DFT results

L12 TiPt3 (space group Pm-3m), -1.2% biaxial strain in the (001) plane | r²SCAN (remark: without LO-TO splitting) | top zone-centre optical mode: 182 cm^-1
AlN (aluminium nitride) (space group F4̄3m), fixed GaN cell | PBE+D3(BJ)+SOC (remark: without LO-TO splitting) | top zone-centre optical mode: 572 cm^-1 [measured: AlN (F-43m): highest zone-centre phonon = 646 cm⁻¹ (film, infrared spectroscopic ellipsometry)]
HfGeSi2O8 (space group Immm) | MACE-MPA-0 (machine-learned potential) (remark: without LO-TO splitting) | top zone-centre optical mode: 901 cm^-1
P (elemental phosphorus) (space group Cmce), biaxial ε_∥ = +0.8%, (010) plane | PBE+D3(BJ) (remark: without LO-TO splitting) | top zone-centre optical mode: 455 cm^-1 [measured: unstrained P (orthorhombic A17 black phosphorus, Cmce): highest zone-centre phonon = 467 cm⁻¹ (Raman)]
Sn2GeSi (space group P3m1) | LDA (remark: without LO-TO splitting) | top zone-centre optical mode: 348 cm^-1
AlGa (space group P4/mmm), under 8 GPa | rVV10 (remark: without LO-TO splitting) | top zone-centre optical mode: 276 cm^-1
C₃Ge₃Si₅Zr (space group Pm) | PET-OMat-S (machine-learned potential) (remark: without LO-TO splitting) | top zone-centre optical mode: 812 cm^-1
Ba₂O₆PbSn (space group P4/mmm) | MACE-MPA-0 (machine-learned potential) (remark: without LO-TO splitting) | top zone-centre optical mode: 608 cm^-1
AlInPSb (space group Pmm2), ε_biax = +2% in the (001) plane, all other strains zero | revPBE+D3(BJ) (remark: without LO-TO splitting) | top zone-centre optical mode: 357 cm^-1
WSSe, sheet, +2% biaxial strain in its plane | PET-OMat-S+D3(BJ) (machine-learned potential) (remark: without LO-TO splitting) | top zone-centre optical mode: 411 cm^-1
AgBrCl₃Li₃ (space group I4mm), uniaxial strain ε = -1% along [110] | GGA-PBE (remark: without LO-TO splitting) | top zone-centre optical mode: 291 cm^-1
rock-salt stannous selenide (space group Fm3̄m) | LDA (remark: without LO-TO splitting) | top zone-centre optical mode: 50 cm^-1